PBEsol+DMFT run on NiAgIn4 (space group P4/mmm) finished: calculated electronic band gap = 0.00 eV
DFT-HSE06 run on TiSSe, sheet, +2% uniaxial strain in its plane, at right angles to a shortest lattice vector (remark: doubtful: the step to a band edge, which was taken from another method's bands, may not hold here) finished: calculated electronic band gap = 0.00 eV
WC run on scheelite-type yttrium orthovanadate (space group I4_1/a), -2.4% equibiaxial strain in (100) finished: calculated electronic band gap = 2.78 eV; vs lab value: unstrained YVO4 (I41/amd): band gap = 3.5 eV (host of activated phosphor)
DFT-r2SCAN run on Cu3Mo13 (space group Amm2), sheared by +0.75% between the [100] and [001] axes finished: calculated electronic band gap = 0.00 eV
DFT-PBEsol run on yttrium tantalate (YTaO4) (space group Cmc2_1), lattice parameters set to BiTaO4 values finished: calculated electronic band gap = 3.42 eV; vs lab value: YTaO4 (P2/c): optical gap = 5.1 eV (at an unstated temperature, from absorption and luminescence, on a powder)
RS-DDH run on Rb2LaBiS4 (space group P2/m), at 1 GPa finished: calculated electronic band gap = 2.94 eV
evGW0@PBEsol run on Rb2CdGeSe4 (space group I-4), I-4 ordering, 33% unlike pairs finished: calculated electronic band gap = 1.95 eV
PBE0 run on PbZn5S4Se2 (space group P3m1) finished: calculated electronic band gap = 1.33 eV
GW (G₀W₀@r2SCAN) run on In2GaAl2P5 (space group I-4m2) finished: calculated electronic band gap = 2.29 eV
DFT-HSE06 run on Sr2MgCd3 (space group Cm) finished: calculated electronic band gap = 0.00 eV
DFT-HSE06 run on TiMnO3-II, at 2.5 GPa finished: calculated electronic band gap = 3.07 eV
r2SCAN0+SOC run on cadmium silicon phosphide chalcopyrite finished: calculated electronic band gap = 2.80 eV; vs lab value: band gap = 2.2 eV (chalcopyrite, 298 K)